formula  symmetry  system  measured  theory  atomic volume [Å³ per atom]
ScCeGe  I4/mmm  -  -  DFT (r2SCAN)  25
OsPS  P2₁/c  -  -  r²SCAN+rVV10  15
ZnCu₂SiTe₄  I4̄  -  -  DFT (r2SCAN)  27
CoTeO₄  P2₁/c  -  -  DFT (r2SCAN)  11
HgCu₄Sc  F4̄3m  -  -  DFT (r2SCAN)  14
KPF₆ (potassium hexafluorophosphate)  Fm3̄m  -  KPF6 (Pa-3): volume 14.32 Å³/atom (diffraction)  DFT (r2SCAN)  19
Cu₃SbSe₄  I4̄2m  -  volume 22.59 Å³/atom (diffraction)  DFT (r2SCAN)  23
MnF₂ (manganese(II) fluoride)  Pbcn  -  MnF2 (P42/mnm): volume 13.10 Å³/atom (diffraction)  r²SCAN+U  13
CrSc₃C₄  Immm  no spin  -  DFT (r2SCAN)  11
VS (vanadium monosulfide)  P6₃/mmc  -  volume 14.21 Å³/atom (diffraction)  DFT (r2SCAN)  16
VSnO₄  Cmmm  -  -  DFT (r2SCAN)  11
CoNb₂B₂  P4/mbm  -  -  DFT (r2SCAN)  11
Ta₃Zr₂Ge₄  P2₁/c  -  -  DFT (r2SCAN)  17
Zr₅S₂  C2/c  -  -  DFT (r2SCAN)  20
mitrofanovite Pt₃Te₄  R3̄m  -  volume 23.21 Å³/atom (diffraction)  rev-vdW-DF2  24
SnMn₂  P6₃/mmc  -  volume 15.48 Å³/atom (diffraction)  DFT (r2SCAN)  18
CoAg₃F₆  P2₁/c  -  -  r²SCAN+U  14
C14 Laves phase TiFe2  P63/mmc  -  volume 12.89 Å³/atom (diffraction)  DFT (r2SCAN)  13
Rh₂Ge₃  R3̄c  -  -  DFT (r2SCAN)  18
BiTi₃  Cmcm  no spin  -  DFT (r2SCAN)  18
TmMnO₃ (thulium manganite)  Pnma  -  -  r²SCAN+U  11
Be₂Na₄K₂O₅  P4₂/mnm  -  -  DFT (r2SCAN)  13
V₂NaO₄  Pmmn  -  V2NaO4 (C2/c): volume 11.58 Å³/atom (293 K, diffraction)  r²SCAN+U  12
LaBa₃H₈  Pm3̄m  -  -  PBE0  19
Cu3Au-type PtNi₃  -  -  -  DFT (r2SCAN)  12
Y₂O₂Te (yttrium oxytelluride)  I4/mmm  -  -  r²SCAN+rVV10  19
Au₄Sb₂O₅  Pnna  -  -  DFT (r2SCAN)  16
Pd₂PrP₂  I4/mmm  -  -  DFT (r2SCAN)  17
ilmenite-type zinc metastannate  R3̄  -  -  DFT (r2SCAN)  11
Al₂SeS₂  Cc  -  -  r²SCAN+rVV10  23
klockmannite copper(II) selenide  P6₃/mmc  -  volume 19.31 Å³/atom (diffraction)  DFT (r2SCAN)  20
InMgCuTe₃  Cm  -  -  DFT (r2SCAN)  32